When a sheet of Hf3ZrSe8 in P-3m1 (2 layers) is calculated with PBE+D3(BJ), the theoretical minimum direct band gap is 0.354 eV.

When a two-dimensional crystal of 1T-HfS2 (thickness of 4 layers) is calculated with optB86b-vdW, the VBM depth below vacuum is 6.45 eV.

When ordered In0.25Al0.75N in #8 is calculated with PBEsol, the lattice parameter along the a axis is 11.78 Å, the b is 3.206 Å, the cell length c is 5.574 Å, the density is 4.493 g/cm³, the mean NN distance is 1.920 Å and the lattice parameter β (conventional cell) is 117.8 deg.

We ran PBE0@PBE on the (100) surface of Li3GaAl2O6 in C2/m (13.0 Å film) and found that its theoretical minimum direct band gap is 4.906 eV.

We ran PBE+D3(BJ) on a two-dimensional crystal of NbWTe4 in #8 (number of layers: 1) and found that its cleaving energy is 0.67 J m-2.

When AlGaO3 in #148 is calculated with PBEsol, the C44 is 99.43 GPa, the max. Γ phonon freq. (computed cell) is 703.3 cm⁻¹, the Poisson's ratio (Hill) is 0.282, the polycrystalline longitudinal sound velocity is 8.575 km/s, the transverse acoustic velocity v_T in polycrystalline form is 4.721 km/s and the Debye temperature from elastic constants is 749.3 K.

We ran PBEsol on the (100) surface of In3PAs2 in C2 (18.9 Å film) and found that its VBM depth below vacuum is 4.92 eV.

We ran SevenNet-0 (machine-learned potential) on ordered Hf0.2Ti0.8N in #71 and found that its V/N is 10.1 Å^3/atom.

When the GaAl6 (1 0 0) surface in #12 (14.1 Å thick film) is calculated with PBEsol, the mean NN distance is 2.786 Å, the vertical distance between the film's topmost and bottommost nuclei is 13.23 Å and the shortest nearest-neighbor distance is 2.752 Å.

When a two-dimensional crystal of SnPb3TeSSe2 is calculated with PBE (remark: doubtful), the electron affinity is 3.11 eV.

We ran rev-vdW-DF2 on a two-dimensional crystal of BP in #42 (thickness of 3 layers) and found that its cleaving energy is 0.31 J m-2.

We ran LDA on Y2Sc2InN5 in C2/m and found that its m_e* is 0.35 m_e.

When a two-dimensional crystal of Zn2NCl in #160 (number of layers: 1) is calculated with PBE+D3(BJ), the mean NN distance is 2.052 Å, the z_max − z_min of the atomic positions is 3.488 Å and the lattice parameter along the a axis is 3.443 Å.

When fcc Cu is calculated with PBE, the V/N is 11.8 Å^3/atom. Measurements on Cu (Fm-3m) find a volume of 11.81 Å³/atom (diffraction).

We ran r²SCAN on the D019 WIr3 (0001) surface (6.6 Å thick film) and found that its surface energy γ is 2.73 J m-2.

When a two-dimensional crystal of ordered SnS0.75Se1.25 in #6 (number of layers: 1) is calculated with PET-OMAD-S+D3(BJ) (machine-learned potential), the enthalpy of formation is -0.31 eV atom⁻¹.

When a sheet of SbAsI6 in R3 (1 layer) is calculated with r2SCAN+D3(BJ), the enthalpy of formation is -0.49 eV atom⁻¹.

We ran PBEsol on ZrTiO4 in P2/c and found that its theoretical minimum direct band gap is 2.845 eV. Experimentally, ZrTiO4 (alloy, Pbcn) has a band gap of 3.65 eV (diffuse reflectance at room temperature).

When a neutral Ta vacancy (site 2 of 2) in Ta2TiMoS8 in #25 (24 atoms/cell) is calculated with rev-vdW-DF2, the density of electronic states g(E) within roughly 0.4 eV on either side of the Fermi level is 0.584 states/eV per atom.

We ran PBEsol on a neutral Ga vacancy (site 2 of 3) in Ga5AlSb6 in #3 (24 atoms/cell) and found that its average outward displacement of the defect's nearest neighbors is -0.315 Å and its maximum atomic displacement in the host lattice is 0.349 Å.

When the alpha-quartz-type BeF2 (0001) surface (8.7 Å thick film) is calculated with HSE06@PBE, the theoretical band gap is 9.44 eV.

When InGa3Se3S in P3m1 (under +2% of biaxial strain in the (0001) plane (on the ordered crystal's own axes)) is calculated with PBE+D4, the theoretical largest gap near E_F is 0.333 eV and the theoretical energy gap between occupied and unoccupied states is 0.333 eV.

When a neutral Mo vacancy in 2H-MoS2 in #194 (24 atoms/cell) is calculated with rev-vdW-DF2 (remark: doubtful: the moment doesn't fit the electron count, so bands are partly filled on this k-mesh), the total spin moment per cell is 1.871 μ_B and the maximum local spin moment is 0.237 μ_B.

We ran LDA on a two-dimensional crystal of rhombohedral graphite (C) in #166 (number of layers: 1) and found that its cleaving energy is 0.14 J m-2.